Computed values

Within PBE+U, γ-NaFeO2 is found to have a formation enthalpy of -1.8 eV atom⁻¹. Experimentally, Na2Fe2O4 (phase not stated) has a formation enthalpy of -1330.5 kJ/mol, or -1.7237 eV/atom (298 K).

Within PET-OMat-S+D3(BJ) (machine-learned potential), GaP is found to have a volume per atom of 20 Å³/atom. Experiment gives it a volume of 20.24 Å³/atom (diffraction).

rhombohedral ordered Sn0.7Si0.3 (R3m, #160) was studied in GFN1-xTB (tight binding), where its C44 equals 17.76 GPa, its Poisson's ratio from the Hill-averaged bulk and shear moduli equals 0.351, its Vickers hardness predicted by an empirical model equals 3.040 GPa, its longitudinal wave velocity of the polycrystalline aggregate equals 4.164 km s⁻¹, its vt (polycrystal) equals 1.996 km s⁻¹ and its Debye characteristic temperature from elastic data equals 214.9 K.

A 2D sheet of ordered AlSe0.5S0.5 (lattice parameters set to Ga2SeS values) was studied in optB88-vdW, where its ionisation energy equals 6.2 eV.

tetragonal CuO (P4_2/mmc, #131) was studied in PBEsol, where its formation enthalpy equals -0.6 eV atom⁻¹. As measured, CuO (tenorite, C2/c) has a formation enthalpy of -157.3 kJ/mol (298 K).

A 2D sheet of As2O3 was studied in PBEsol, where its formation enthalpy equals -1.2 eV atom⁻¹.

tetragonal Pb2HgSn2Te5 (P4mm, #99) was studied in PET-MAD-S 1.6 (machine-learned potential) (remark: without LO-TO splitting), where its maximum zone-center phonon frequency (no LO-TO splitting) equals 125 1/cm.

Within PBEsol, hexagonal TiSiO4 (P6_3mc, #186) is found to have a formation enthalpy of -2.9 eV atom⁻¹.

Within r²SCAN, orthorhombic CaTiO3 (Pnma, #62) (ε_biax = +2% in the (001) plane) is found to have a calculated lowest direct band-gap energy E_dir of 2.687 eV. When unstrained CaTiO3 (orthorhombic perovskite, Pnma) is measured, the smallest direct gap is 3.5 eV (Gamma-Gamma, approximate).

Within PBE, La5YO9 (R3) is found to have a volume per atom of 16 Å³/atom.

Within PBE, Pb2HfTiO6 (Pmm2) (+0.8% biaxial strain in the (001) plane) is found to have a longest Pb bond length in the first coordination shell of 2.948 Å and an out-of-plane strain ε⊥ for the (001) orientation of -1.224 %.

Within r²SCAN, tetragonal Na3BiO4 (I-42m, #121) is found to have a formation enthalpy of -1.4 eV atom⁻¹. In experiments on Na3BiO4 (P2/c), the formation enthalpy is -288 kcal/mol (298 K).

orthorhombic BiCoO2S (Pmm2, #25) was studied in PBEsol, where its net magnetization equals 0.0 μ_B/atom.

A 2D sheet of ordered Cd0.5Zn0.5Cl2 (+3.6% equibiaxial in-plane strain) was studied in LDA, where its lowest q = 0 optical phonon frequency ν_opt (minus sign if imaginary) equals 58.09 1/cm.

Within LDA, orthorhombic InSn5 (F222, #22) (ε_biax = +2% in the (001) plane) is found to have a calculated energy gap of 0.0 eV.

Within PBE, dyscrasite (Ag3Sb) (Pmm2, #25) (ε_biax = +1% in the (001) plane) is found to have a density of electronic states g(E) within roughly 0.2 eV on either side of the Fermi level of 0.277 states/eV per atom.

Within PBE+D3(BJ), cubic perovskite CaSnO3 (remark: doubtful: it includes the strain energy of another functional's geometry) is found to have a formation enthalpy of -2.2 eV atom⁻¹.

monoclinic ordered Ga0.25Al0.75N (Pm, #6) (uniaxial [100] strain of +2.4%) was studied in HSE06@PBE, where its calculated lowest direct band-gap energy E_dir equals 4.689 eV. Experimentally, Ga0.25Al0.75N (alloy, P63mc) has a band gap of 5.2 eV (film, doped, 295 K, photoluminescence).

Within PBE, δ′-NbN (P63/mmc) (+1% uniaxial strain along [0001]) is found to have a density of electronic states g(E) within roughly 0.2 eV on either side of the Fermi level of 0.194 states/eV per atom, a mean Fermi velocity ⟨vF⟩ of 4.553 10⁵ m/s, a strain energy per atom of 1.762 meV/atom and a σ (uniaxial, tension positive) of 5.388 GPa.

Within PBE, tetragonal LiNd2Co2 (P4/mbm, #127) is found to have a volume per atom of 21 Å³/atom.

Within LDA, TlSe-type TlInTe2 (I4/mcm, #140) (+2% equibiaxial strain in (110), other strain components zero) is found to have an average nearest-neighbor distance ⟨dNN⟩ of 2.993 Å, a smallest first-neighbour distance of tellurium of 2.814 Å and a longest Te bond length in the first coordination shell of 2.818 Å.

gamma-InSe (R3m, #160) (ε_biax = -0.5% in the (0001) plane) was studied in PBE+D3(BJ), where its out-of-plane strain ε⊥ for the (0001) orientation equals 0.342 %.

monoclinic ordered PbSe0.6Te0.4 (C2/m, #12) (+1% equibiaxial strain in (001), other strain components zero) was studied in GFN1-xTB (tight binding), where its strain energy per atom equals 4.259 meV/atom and its mean biaxial stress (tension positive) equals 2.407 GPa.

monoclinic SnPb3Se2Te2 (Pm, #6) was studied in rev-vdW-DF2, where its mean distance d_avg of the 3 nearest atoms from the Pb site equals 3.107 Å.

Within PBE+U, La4CoZnO8 (Cmmm) is found to have a net magnetization of 0.0 μ_B/atom.

orthorhombic FePtNi6 (Pmm2, #25) (ε_biax = -0.5% in the (001) plane) was studied in TPSS, where its net magnetization equals 0.9 μ_B/atom.

Within GFN1-xTB (tight binding), trigonal ordered Ge0.875Si0.125C (P3m1, #156) (ε_biax = +0.8% in the (0001) plane) is found to have a volume per atom of 13 Å³/atom.

Within r²SCAN, wurtzite ZnS (P63mc) (started as wurtzite) is found to have a lowest q = 0 optical phonon frequency ν_opt (minus sign if imaginary) of 71.87 1/cm, an average ε∞ of 5.381, a zero-frequency electronic refractive index (directional average) of 2.320 and a ne − no of 0.024. As measured, ZnS (sphalerite, F-43m) has an electronic permittivity of 5.2. As measured, ZnS (wurtzite, P63mc) has a size of the birefringence of 0.004 (single crystal, at 1400 nm). As measured, ZnS (zincblende, F-43m) has a refractive index of 2.3.

Within GLLB-SC, rhombohedral InF3 (R-3c, #167) (under 12 GPa) is found to have a calculated energy gap of 8.0 eV. Experiment gives InF3 (R-3c) at ambient pressure a band gap of 8.2 eV.

Within LDA, a sheet of InGaSe2 (-1% uniaxial strain along a shortest lattice vector) is found to have a calculated energy gap of 1.5 eV.

Within PBEsol, cubic HfTaW4 (F-43m, #216) (remark: doubtful: it includes the strain energy of another functional's geometry) is found to have a formation enthalpy of 0.0 eV atom⁻¹.

ZrAl3-type MnPd3 (spins antiparallel between neighbouring (001) planes) was studied in PW91, where its net magnetization equals 0.0 μ_B/atom.